When rhombohedral TaNb2W4Cu (R-3m, #166) is calculated with HSE12s, the calculated band-gap energy is 0.00 eV. When CsCrP2S7 (C2) is calculated with GGA-PBEsol, the G_VRH is 7.03 GPa, the Young's modulus (Voigt–Reuss–Hill average) is 18.30 GPa, the maximum spin magnetic moment on a single atom is 2.654 μB, the ν_VRH is 0.301, the vL (polycrystal) is 2.952 km/s and the isotropic aggregate VS is 1.575 km/s. When rhombohedral zinc zirconate (ZnZrO3) (R3c, #161) is calculated with GGA-PBEsol, the effective mass of electrons is 0.50 m_e. When cubic perovskite cesium tantalate is calculated with GGA-PBEsol (remark: doubtful), the orientationally averaged effective hole mass (harmonic average) is 0.580 m_e. We ran PET-OMat-S (machine-learned potential) on tetragonal SrVFeP2 (I-4m2, #119) and found that its G_VRH is 40.21 GPa, its Young's modulus (Voigt–Reuss–Hill average) is 101.8 GPa, its second-order elastic constant C11 is 117.8 GPa, its second-order elastic constant C12 is 58.16 GPa, its second-order elastic constant C13 is 48.94 GPa and its second-order elastic constant C33 is 105.8 GPa. We ran GGA-PBEsol on monoclinic YScN2 (C2, #5) and found that its V/N is 12.7 A^3/atom. When monoclinic HfPdNi2Si4 (Pm, #6) is calculated with r2SCAN meta-GGA (remark: doubtful: it relaxed to a cell whose proportions differ from the given one's by over 8%), the V/N is 13.7 A^3/atom. We ran r²SCAN+rVV10 on tetragonal MoMnNi2 (I4/mmm, #139) (remark: doubtful) and found that its V/N is 12.0 A^3/atom. We ran PET-OMat-S (machine-learned potential) on RhC6N6H3 (P-31m) and found that its lowest q = 0 optical phonon frequency ν_opt (minus sign if imaginary) is -724.0 cm^-1. We ran MACE-MPA-0 (machine-learned potential) on trigonal Ir5Co7 (P3m1, #156) (remark: not the ground state) and found that its V/N is 12.7 A^3/atom. When triclinic C7H6BrN3O4S2 (P1, #1) is calculated with DSH, the calculated band-gap energy is 6.06 eV. We ran HSE06 hybrid DFT on CrAsS2 (C2/m) and found that its calculated band-gap energy is 0.00 eV. We ran BEEF-vdW on tetragonal NpRh2Ge2 (I4/mmm, #139) (remark: doubtful: the cells may be in different spin or electronic states, so their differences needn't come from the stated change) and found that its electronic density of states near the Fermi level (within about 0.2 eV) is 1.626 states/eV per atom, its spin polarisation of the electronic states near the Fermi level is 71.05 % and its maximum spin magnetic moment on a single atom is 3.961 μB. We ran r2SCAN meta-GGA on KAsO3 (Immm) and found that its V/N is 18.0 A^3/atom. As measured, KAsO3 (P21/c) has a volume of 17.39 Å³/atom (300 K, diffraction). We ran r2SCAN meta-GGA on rhombohedral Sc4NiAu2Ga (R-3m, #166) and found that its electronic density of states near the Fermi level (within about 0.2 eV) is 0.608 states/eV per atom, its G_VRH is 39.26 GPa, its Young's modulus (Voigt–Reuss–Hill average) is 105.0 GPa, its second-order elastic constant C11 is 165.1 GPa, its second-order elastic constant C12 is 89.26 GPa and its second-order elastic constant C13 is 69.76 GPa. We ran GGA-PBEsol on cubic MnFeRhGe (F-43m, #216) ((111) in-plane biaxial strain of -2.4%, no out-of-plane cell relaxation) and found that its net magnetization is 1.01 μ_B/atom.